When rhombohedral iron trifluoride is calculated with PBEsol+U, the maximum local spin moment is 4.320 μB. Experimentally, it has an ordered moment of 4.45 μB (rhombohedral, for Fe, neutron diffraction).
When rhombohedral ZrTi₂Ni₉ [R-3m, #166] is calculated with PBE, the maximum local spin moment is 0.000 μB.
When MnPS3 [C2/m] (+1.6% biaxial strain in the (001) plane) is calculated with optB88-vdW, the maximum local spin moment is 4.270 μB, the E(ε) − E(0) is 4.177 meV atom⁻¹ and the avg. in-plane stress (+ = tension) is 2.002 GPa. In the lab, unstrained MnPS3 (C2/m) shows an ordered moment of 4.43 μB (for Mn, by neutron diffraction).
We ran PBE on rhombohedral Mg₄MnO₅ [R-3m, #166] (under uniaxial strain of -0.8% in the [0001] direction) and found that its maximum local spin moment is 4.433 μB, its E(ε) − E(0) is 0.639 meV atom⁻¹ and its stress along the uniaxial loading direction (positive for tension) is -2.331 GPa.
When a two-dimensional structure of nickel difluoride (NiF₂) is calculated with PBE, the maximum local spin moment is 1.700 μB.
We ran MS2 on Pr2O3 [P-3m1] (-0.5% uniaxial strain along [0001]) and found that its maximum local spin moment is 1.886 μB.
When cubic Cs₂LiMnC₆N₆ [Fm-3m, #225] (under uniaxial strain of -3% in the [110] direction) is calculated with PBE, the maximum local spin moment is 1.796 μB, the E(ε) − E(0) is -0.637 meV atom⁻¹ and the stress along the uniaxial loading direction (positive for tension) is -0.280 GPa.
When cubic V₃SbF₁₂ [Im-3m, #229] is calculated with r2SCAN, the maximum local spin moment is 1.870 μB.
We ran PBE on trigonal LaGdO₂S [P3m1, #156] (under uniaxial strain of -1.5% in the [11-20] direction) and found that its maximum local spin moment is 6.773 μB, its E(ε) − E(0) is 1.729 meV atom⁻¹ and its stress along the uniaxial loading direction (positive for tension) is -1.885 GPa.
We ran PBE+U on trigonal K₂In₂Fe₂O₇ [P-31m, #162] and found that its maximum local spin moment is 4.180 μB.
We ran r2SCAN on rhombohedral Ca₃MnPtO₆ [R-3c, #167] and found that its maximum local spin moment is 4.480 μB.
When Ca3BiNiO6 [C2/c] is calculated with r2SCAN, the maximum local spin moment is 1.020 μB.